Calculated properties

With HSE06, we obtain for Ba2YGaTe5 [Cmc21] a calculated smallest direct gap of 1.09 eV. In experiments on it, the band gap is 1.08 eV (powder, diffuse reflectance). Calculations on BaCuN [C2/c] with HSE06 yield a calculated smallest direct gap of 0.53 eV. Calculations on Na3TaTe4 [P-43m] with HSE06 yield a calculated smallest direct gap of 2.86 eV. With r2SCAN, we obtain for Zn2ThGe4O12 [C2/m] a calculated smallest direct gap of 4.08 eV. Calculations on BaCaSn [Pnma] with HSE06 yield a calculated smallest direct gap of 0.69 eV. With r2SCAN, we obtain for alpha-ThCl4 a calculated smallest direct gap of 4.22 eV. With HSE06, we obtain for Rb2Zn3O4 [C2/c] a calculated smallest direct gap of 3.20 eV. With HSE06, we obtain for chalcopyrite CuFeS2 a calculated smallest direct gap of 1.70 eV. In the lab, CuFeS2 (I-42d) shows a smallest direct gap of 0.76 eV (film, spectroscopic ellipsometry). With PBE0, we obtain for Cs2PtF6 [P-3m1] a calculated smallest direct gap of 5.88 eV and a mass per unit volume of 5.39 g/cm3. Calculations on LiBaIn2I5 [Cmc21] with HSE06 yield a calculated smallest direct gap of 2.62 eV. Calculations on Sr3Ga2O5Se [P4/mmm] with HSE06 yield a calculated smallest direct gap of 1.76 eV. With HSE06, we obtain for GaAl3O6 [R3] a calculated smallest direct gap of 6.91 eV. In experiments on GaAl3O6 (alloy, R-3c), the band gap is 7.88 eV (film, XPS energy-loss onset).